{"formula": "chalcopyrite ZnGeP2", "sg": "I-42d", "case": "+0.5% uniaxial strain along [001]", "xc": "WC", "hole effective mass (harmonic mean over directions) [m_e]": 0.219, "strain energy per atom [meV atom⁻¹]": 0.135, "stress along the uniaxial loading direction (positive for tension) [GPa]": 0.461, "observed": "unstrained ZnGeP2 (I-42d): hole mass 0.5 m_e (260 to 430 K, transport)"}
{"formula": "GaAl₇As₄Sb₄", "sg": "Cm", "case": "-1.5% (100) biaxial strain", "xc": "DFT-PBEsol", "calculated E_gap [eV]": 0.47}
{"formula": "GaAl₂B₂As₅", "sg": "Imm2", "xc": "MACE-MPA-0+D3(BJ) (machine-learned potential)", "E_f [eV/atom]": -0.10}
{"formula": "CsRbSnF₆", "sg": "P3m1", "case": "+2% (101̄0) biaxial strain", "xc": "PBE0@PBE", "calculated direct band gap [eV]": 8.555}
{"formula": "Al3PAsSb", "sg": "P3m1", "xc": "PBE0", "calculated E_gap [eV]": 1.83}
{"formula": "Cs₃BrI₂", "sg": "P4/mmm", "case": "+0.5% (001) biaxial strain", "xc": "DFT-PBEsol", "effective mass of electrons [m_e]": 0.28}
{"formula": "NbAs", "sg": "I4₁md", "xc": "SevenNet-0 (machine-learned potential)", "C44 [GPa]": 37.77, "polycrystalline Poisson's ratio ν (Hill average)": 0.354, "polycrystalline longitudinal sound velocity [km s⁻¹]": 5.146, "polycrystalline transverse sound velocity [km s⁻¹]": 2.448, "Debye temperature from elastic constants [K]": 312.9, "observed": "Debye temperature 450 K (Weyl semimetal phase, single crystal, calorimetric, thermal relaxation calorimetry)"}
{"formula": "AlAs", "sg": "P6₃mc", "case": "fixed AlP cell", "xc": "DFT-PBEsol", "remark": "without LO-TO splitting", "highest phonon wavenumber at q = 0 (without LO–TO splitting) [cm^-1]": 409, "observed": "unstrained AlAs (zinc blende, F-43m): highest zone-centre phonon 363 cm⁻¹ (Raman)"}